* Sr2TiO4 (space group P4/mmm): r²SCAN calculated E_gap 2.45 eV; vs experimental value: Sr2TiO4 (I4/mmm): band gap 3.52 eV (powder, 295 K, diffuse reflectance)
* Hf2Re (space group I4/mmm), wavelength: 800, thickness: 10: PBEsol, for the best-conducting or the mean polarisation lowest plasmon energy (best-conducting or mean polarization) 21.12 eV